| Formula | Space group | System | Theory | Remark | net magnetization [Bohr magnetons per atom] | measured |
|---|---|---|---|---|---|---|
| CrNiF4 | No. 65 | - | LAK | not the ground state | 0.7 | - |
| Co3Pd | Imm2 | - | r2SCAN | - | 1.5 | - |
| cubic double perovskite Sr2MnMoO6 | - | - | PBEsol+U | - | 0.5 | - |
| vanadium(II) selenide | No. 63 | at 2 gigapascals | mBJ | - | 0.0 | - |
| Na4CuPdF8 | No. 2 | ε_biax = +0.8% in the (100) plane | PBEsol | - | 0.1 | - |
| NiPt | No. 3 | - | PBE | - | 0.5 | Ni0.5Pt0.5 (alloy, Fm-3m): saturation moment per atom 0.22 μB (average moment per atom) |
| KMoIn2F6 | No. 225 | - | PBE0@PBE | - | 0.3 | - |
| Cs2FeGaS4 | No. 5 | - | r2SCAN | - | 0.0 | - |